Simulation summary

2H-SiC [P63mc], started as wurtzite by PBEsol -> mass per unit volume 3.221 g/cm³, ⟨d_NN⟩ 1.883 Å, cell length a 3.075 Å, cell parameter along the c axis 5.047 Å, shortest interatomic distance involving Si 1.883 Å; vs experiment: density 3.2 g/cm³ (2H wurtzite, single crystal, X-ray density, X-ray diffraction), a = 3.08, c = 5.05 Å (2H (wurtzite))
Sr2CrCoO6 [No. 123] by PBEsol -> mass per unit volume 5.854 g/cm³, ⟨d_NN⟩ 2.025 Å, cell length a 3.735 Å, cell parameter along the c axis 7.770 Å, average Cr-site bond length (6 nearest neighbors) 1.872 Å
cubic Laves phase TiCo2, +1.5% [001] uniaxial strain by PBEsol -> mass per unit volume 7.743 g/cm³, ⟨d_NN⟩ 2.444 Å, min. Co–1NN distance 2.310 Å, longest Co–X distance (X = first-shell neighbor) 2.333 Å, average transverse strain -0.459 %
CdMgCl4 [C2/m] by PBE+D3(BJ) -> mass per unit volume 3.248 g/cm³, ⟨d_NN⟩ 2.542 Å, cell length a 11.93 Å, length of lattice vector b 3.730 Å, cell parameter along the c axis 6.510 Å, interaxial angle β in the conventional cell 100.5 °
CuAlOSe [No. 25] by PBE+D3(BJ) -> mass per unit volume 4.176 g/cm³, ⟨d_NN⟩ 2.035 Å, cell length a 2.921 Å, length of lattice vector b 4.020 Å, cell parameter along the c axis 6.281 Å, average Cu-site bond length (4 nearest neighbors) 2.547 Å
ordered SrHf0.5Zr0.5O3 [No. 124] by PBE -> mass per unit volume 6.380 g/cm³, ⟨d_NN⟩ 2.201 Å, cell length a 5.799 Å, cell parameter along the c axis 8.372 Å
WBiI [No. 187] by rev-vdW-DF2 -> mass per unit volume 11.30 g/cm³, ⟨d_NN⟩ 2.864 Å, cell length a 3.395 Å, cell parameter along the c axis 15.30 Å, average Bi-site bond length (3 nearest neighbors) 2.898 Å
Ru2Cu [No. 140] by PBEsol -> mass per unit volume 11.31 g/cm³, ⟨d_NN⟩ 2.341 Å, cell length a 5.933 Å, cell parameter along the c axis 4.432 Å, average Ru-site bond length (5 nearest neighbors) 2.509 Å
ordered HgS0.4Se0.4Te0.2 [No. 160] by PBE -> mass per unit volume 7.382 g/cm³, ⟨d_NN⟩ 2.660 Å, cell length a 4.408 Å, cell parameter along the c axis 54.25 Å, average Hg-site bond length (4 nearest neighbors) 2.707 Å
ordered Sn0.375Si0.625 [No. 156] by PBEsol -> mass per unit volume 4.159 g/cm³, ⟨d_NN⟩ 2.471 Å, cell length a 4.076 Å, cell parameter along the c axis 13.78 Å, average Sn-site bond length (4 nearest neighbors) 2.641 Å
tantalum diphosphide [No. 12] by PBEsol -> mass per unit volume 8.611 g/cm³, ⟨d_NN⟩ 2.447 Å, cell length a 8.832 Å, length of lattice vector b 3.249 Å, cell parameter along the c axis 7.480 Å, interaxial angle β in the conventional cell 119.2 °; vs experiment: density 8.521 g/cm³ (X-ray), a = 8.869, b = 3.269, c = 7.499 Å (single crystal, single-crystal X-ray diffraction, on the paper's own axes)
Fe3PdN [No. 221], biaxially strained by -1.5% in the (001) plane by PBEsol -> mass per unit volume 8.882 g/cm³, ⟨d_NN⟩ 2.036 Å, min. Fe–1NN distance 1.871 Å, longest Fe–X distance (X = first-shell neighbor) 1.922 Å, ε_⊥ (normal to the (001) plane) 1.179 %